DFT results

r2SCAN gives GdFe4Be2Al6 (space group No. 71) a V/N of 13.8 Å^3/atom. r2SCAN gives CrVO4-type TiPO4 (space group No. 63) a V/N of 11.1 Å^3/atom. In experiments on TiPO4 (Cmcm), the volume is 11.09 Å³/atom (diffraction). r2SCAN predicts that Na3Cu2As2 (space group No. 6) has a V/N of 23.5 Å^3/atom. HSE06 predicts that CrBO3 (space group R-3c) has a V/N of 8.6 Å^3/atom. Measurements on it find a volume of 8.59 Å³/atom (diffraction). r²SCAN+rVV10 gives K3O(NO2) (space group No. 25) a V/N of 19.3 Å^3/atom. In experiments on K3O(NO2) (I4cm), the volume is 19.74 Å³/atom (diffraction). r²SCAN+rVV10 gives LiF·2H2O (space group No. 5) a V/N of 7.6 Å^3/atom. PBEsol gives FeCrTe (space group No. 216) a V/N of 15.9 Å^3/atom. r2SCAN predicts that Li5CaYbBi3 (space group No. 107) has a V/N of 23.2 Å^3/atom.